1. In2AsSb (space group C222), -1.5% uniaxial strain along [100]: PBEsol atomic volume 24.3 Å^3/atom
2. S1 Se1 Sn1 (space group Cc, no. 9): MACE-MPA-0 (machine-learned potential) atomic volume 31.3 Å^3/atom
3. Al2 As1 In1 P2 (space group P3m1, no. 156): PBEsol atomic volume 22.8 Å^3/atom
4. Ba1 O6 Sr1 Ti2 (space group Imm2, no. 44): rigid-ion Morse (force field) (remark: doubtful) atomic volume 12.5 Å^3/atom
5. Ge3 Ir4 Si1 (space group R3, no. 146): SevenNet-l3i5 (machine-learned potential) atomic volume 15.1 Å^3/atom
6. Li1 Na1 O6 Ta2 (space group R3, no. 146), under biaxial strain of -1% in the (101̄0) plane: SevenNet-l3i5 (machine-learned potential) atomic volume 11.5 Å^3/atom
7. C5 Si4 Sn1 (space group R3m, no. 160), under biaxial strain of +1% in the (0001) plane: PBE atomic volume 11.8 Å^3/atom
8. Fe1 Ni1 S1 Se1 (space group Pmm2, no. 25): rev-vdW-DF2 atomic volume 17.2 Å^3/atom
9. FeGa3 (space group P42/mnm): PBEsol atomic volume 15.6 Å^3/atom; vs experiment: volume = 16.07 Å³/atom (diffraction)
10. Sr2AlNbO6 (space group P4/mmm), -1% biaxial strain in the (100) plane: r2SCAN atomic volume 11.9 Å^3/atom
11. FeZn13 (space group C2/m): SevenNet-l3i5 (machine-learned potential) atomic volume 14.7 Å^3/atom; vs experiment: volume = 14.66 Å³/atom (293 K, diffraction)
12. Cu3 Ni3 Sn2 (space group R3̄m, no. 166): PBEsol atomic volume 13.1 Å^3/atom
13. CsRbFeO2 (space group P212121): PBE+U atomic volume 27.6 Å^3/atom
14. Ge1 Si1 Sn2 (space group P3m1, no. 156), under biaxial strain of +0.75% in the (0001) plane: PET-OMAD-S (machine-learned potential) atomic volume 28.0 Å^3/atom
15. Ag1 F11 Hf2 Ni1 (space group C2/m, no. 12): PBE+U atomic volume 14.9 Å^3/atom
16. Mg1 O2 Sn1 (space group Pm, no. 6), at 16 GPa: PBE+D3(BJ) atomic volume 12.7 Å^3/atom